RPBE run on cubic InAs (F-43m, cubic), -4.5% equibiaxial strain in (001) finished: atomic volume = 29 Å³/atom [observed: unstrained InAs (F-43m): volume = 27.79 Å³/atom (diffraction)]
HSE06@PBE run on ZnSnO3 (R32, rhombohedral) finished: theoretical energy band gap = 3.0 eV [observed: ZnSnO3 (phase not stated): band gap = 3.5 eV (1e+20 carriers per cm³)]